DFT results

crystal; space group; system; measured; method; remark; highest-frequency Γ mode without LO–TO splitting [1/cm]
palladium diantimonide; No. 58; -; -; LDA; without LO-TO splitting; 211
Ag2InGaSe2Te2; No. 5; biaxially strained by +3% in the (001) plane; -; PET-OMAD-S+D3(BJ) (machine-learned potential); without LO-TO splitting; 213
ordered Si0.3Ge0.7; No. 160; biaxially strained by +2% in the (0001) plane; -; PET-OMat-S (machine-learned potential); without LO-TO splitting; 431
copper aluminum tin selenide (CuAlSnSe4); No. 82; biaxially strained by +1% in the (001) plane; -; r2SCAN; without LO-TO splitting; 343
beryllium cadmium oxide (BeCd2O3); No. 44; using the BeMg2O3 cell parameters; -; PBEsol; without LO-TO splitting; 1017
Ba4SbICl4; No. 8; under uniaxial strain of +1.5% in the [010] direction, other dimensions fixed; -; PBEsol; without LO-TO splitting; 183
rubidium yttrium bismuth sulfide (Rb2YBiS4); No. 10; at p = 4 GPa; -; PET-OMat-S (machine-learned potential); without LO-TO splitting; 276
potassium sulphide; No. 62; -; -; r2SCAN+D4; without LO-TO splitting; 214
B2Al5As4Sb3; R3m; -; -; N12; without LO-TO splitting; 563
stannous bromide; No. 12; -; -; rVV10; without LO-TO splitting; 153
calcium copper oxide (CaCuO2); No. 123; -; CaCuO2 (infinite-layer, P4/mmm): highest zone-centre phonon 573 cm⁻¹ (film, 300 K, infrared reflectivity); r2SCAN; without LO-TO splitting; 600
Hg2PtCu3 intermetallic; No. 164; -; -; HSEsol+SOC; without LO-TO splitting; 181
TaRh2Al intermetallic; No. 225; -; -; MACE-MPA-0 (machine-learned potential); without LO-TO splitting; 245
aluminum platinum silicide (AlPt2Si2); No. 12; -; -; MACE-MPA-0 (machine-learned potential); without LO-TO splitting; 414
Ba2CdCu intermetallic; No. 160; using the Ba2AgCu cell parameters; -; PBEsol; without LO-TO splitting; 164
strontium silver phosphide (SrAgP); No. 187; -; -; PBEsol; without LO-TO splitting; 253